- ecandrewsite (O3TiZn), Zn-site Mg (Mg(Zn)), 1 out of 8: DFT-HSE06 computed largest energy gap near the Fermi level 4.885 eV, computed gap between the highest occupied and lowest unoccupied levels 4.885 eV; vs experiment: undoped O3TiZn (R-3): band gap 3.1 eV
- 2H-AgAlO2: DFT (LDA) computed largest energy gap near the Fermi level 1.693 eV, computed gap between the highest occupied and lowest unoccupied levels 1.693 eV; vs experiment: AgAlO2 (orthorhombic β, Pna21): band gap 2.95 eV
- Hg2STe5Zn4 in Cm, monoclinic, neutral missing Hg atom (v(Hg)) (next to 1 S and 3 Te), simulation box of 36 atoms: SG4 computed largest energy gap near the Fermi level 0.399 eV, computed gap between the highest occupied and lowest unoccupied levels 0.000 eV
- 1T-Se2Sn in P-3m1, trigonal, Sn-site Hf (Hf(Sn)), 16.7% Hf-doped: HSE06+D3 computed largest energy gap near the Fermi level 1.089 eV, computed gap between the highest occupied and lowest unoccupied levels 1.089 eV; vs experiment: undoped Se2Sn (CdI2 type (C6), P-3m1): band gap 1.0 eV (indirect)
- monazite-type O4PbSe, neutral missing O atom (v(O)) (site 3 of 4), simulation box of 24 atoms: DFT (LDA) computed largest energy gap near the Fermi level 2.944 eV, computed gap between the highest occupied and lowest unoccupied levels 2.944 eV; vs experiment: undoped O4PbSe (P21/c): band gap 4.3 eV (powder, diffuse reflectance)
- Ca2O4Sn in Pbam, orthorhombic, Sn-site Pd (Pd(Sn)), 1 out of 4: evGW0@r²SCAN computed largest energy gap near the Fermi level 3.797 eV, computed gap between the highest occupied and lowest unoccupied levels 3.797 eV; vs experiment: undoped Ca2O4Sn (Pbam): band gap 5.05 eV
- CaGe2O5 in P-1, Rh substituting for Ge (site 1 of 3), 1 in 8: GW (G0W0 from r²SCAN) computed largest energy gap near the Fermi level 2.350 eV, computed gap between the highest occupied and lowest unoccupied levels 2.350 eV
- Hf3ZrS3Se5 in P1, I substituting for Se (site 1 of 5), 1 in 10: DFT-r2SCAN computed largest energy gap near the Fermi level 0.703 eV, computed gap between the highest occupied and lowest unoccupied levels 0.000 eV
- Eu2S4Si in P2_1/m, monoclinic: PBEsol+U computed largest energy gap near the Fermi level 1.070 eV, computed gap between the highest occupied and lowest unoccupied levels 1.070 eV
- K2MnSe2 in Ibam, Cu substituting for Mn, 1 in 6: DFT-PBEsol (remark: not the ground state) computed largest energy gap near the Fermi level 0.712 eV, computed gap between the highest occupied and lowest unoccupied levels 0.000 eV
- HfTi2SnS8 in P2/m, neutral O interstitial, 24-atom cell: PBEsol0 computed largest energy gap near the Fermi level 1.091 eV, computed gap between the highest occupied and lowest unoccupied levels 1.091 eV
- Pb7S2Se3Te2 in P-1, triclinic: optB88-vdW computed largest energy gap near the Fermi level 0.522 eV, computed gap between the highest occupied and lowest unoccupied levels 0.522 eV